| Compound | Space group | System | Method | Average volume per atom [Å³ per atom] | measured |
|---|---|---|---|---|---|
| ZnIr<sub>2</sub>V | P4/mmm | 2 GPa | PET-MAD-S 1.6 (machine-learned potential) | 13.6 | - |
| SBr | Aea2 | 6 GPa | LDA | 20.2 | SBr (Aea2) at ambient pressure: volume 30.02 Å³/atom (diffraction) |
| CsNaLiF3 | I4mm | - | r2SCAN | 15.3 | - |
| HgIn4As4Se | R3m | - | r2SCAN | 28.7 | - |
| InGa2Sb3 | I-4m2 | - | PBEsol | 30.5 | - |
| Ga<sub>4</sub>PAsSb<sub>2</sub> | R3m | 1.5 GPa | PBEsol | 24.3 | - |
| Al<sub>2</sub>RhBa | R-3m | - | PBEsol | 23.8 | - |
| Al<sub>3</sub>ScN<sub>4</sub> | Amm2 | 10 GPa | r2SCAN | 10.9 | - |
| In3P2 | P-3m1 | - | SOGGA11 | 24.1 | - |
| Cu<sub>2</sub>Sn<sub>2</sub>Ca<sub>3</sub>As<sub>4</sub> | P-3m1 | - | PBEsol | 22.8 | - |
| Mg2AuIn | Fm-3m | - | r2SCAN | 19.6 | - |
| GaHg<sub>2</sub>NaS<sub>4</sub> | I-42m | - | MS1 | 24.8 | - |
| LaSc2Al3 | P4/mmm | - | PBEsol | 21.2 | - |
| coloradoite (mercuric telluride) | - | - | r²SCAN+rVV10 | 35.0 | volume 33.70 Å³/atom (diffraction) |
| PtIn | R-3m | - | HSE06 | 17.6 | - |
| ZrHfGe<sub>2</sub>O<sub>8</sub> | I-4m2 | - | MACE-MPA-0 (machine-learned potential) | 12.0 | - |
| NaBa<sub>2</sub>O<sub>3</sub> | Immm | - | HSE06 | 18.5 | - |
| AlGaSeS | Pm | - | r²SCAN+D3(BJ) | 23.3 | - |
| Cd<sub>2</sub>Li<sub>2</sub>Rb<sub>2</sub>Se<sub>3</sub>S | C2 | - | rMS-RPBEl | 28.5 | - |
| AlBN<sub>2</sub> | P-4m2 | (001) in-plane biaxial strain of +2% | r2SCAN | 8.2 | - |
| In$_2$AlGaB$_2$N$_6$ | P1 | at 1.5 GPa | MACE-MPA-0 (machine-learned potential) | 11.2 | - |
| RhZr<sub>3</sub>Si<sub>3</sub>Ge<sub>2</sub> | P-62m | - | r2SCAN | 16.7 | - |
| Sn<sub>7</sub>C | Pmm2 | ε_[001] = +1.5%, uniaxial | LDA | 27.8 | - |
| Ag3BiS4 | I-42m | - | BEEF-vdW | 26.3 | - |